compound	space group	system	theory	shear elastic modulus [GPa]	modulus of elasticity [GPa]	lab value
V3Mn3BeGe2	P-62m	-	r2SCAN	86	203	-
jeppeite (K2Ti6O13)	-	-	r2SCAN+rVV10	61	158	Young's modulus 274.4 GPa (single crystal, whisker, along its axis)
VCoSi	Pnma	-	PBE	113.8	290	-
HfMnP	Pnma	-	r2SCAN	119	292	-
boron carbide (B13C2)	-	-	r2SCAN	165	399	shear modulus 203 GPa, Young's modulus 480 GPa
Rb2NaAu3Bi2	P2/m	-	r2SCAN+rVV10	10	27	-
NaCuO2	Cmcm	-	r2SCAN+rVV10	28	72	-
GdOsGa3	Pm-3m	-	r2SCAN	70	178	-
αII-VO(PO4)	-	-	r2SCAN+rVV10	52	119	-
Zr3Ir	I-42m	-	r2SCAN	27	77	-
NaSrLaH6	P3	-	r2SCAN	27.5	66	-
LiCrTi2O6	R3	-	r2SCAN	80	206	-
LaPdBiSb	P4/nmm	-	r2SCAN	29	76	-
TiMoNi2B2	Pmn21	-	r2SCAN	172	427	-
Be2As2O7	Cmmm	-	r2SCAN+rVV10	114	285	-
Y4Cu7Be2Si7	Pmm2	-	PBE	70	174	-
HfPdGa	P-6m2	-	PBE	51	137	-
BaFeS2	C2/c	-	r2SCAN+rVV10	21.4	55.8	-
NaAuS	P42/ncm	-	PBE	10.4	28	-
antifluorite Mg2Sn	Fm-3m	-	r2SCAN+rVV10	37	88	shear modulus 34.2 GPa (single crystal, isotropic average of measured single-crystal elastic constants)
NaU3O8	R-3	-	r2SCAN+U	44	118	-
Ni2CuZn	I-4m2	-	r2SCAN	65	175	-
ZrCoSi	Pnma	no spin	r2SCAN	110	273	-
layered LiCrO2	R-3m	-	PBE	72	180	-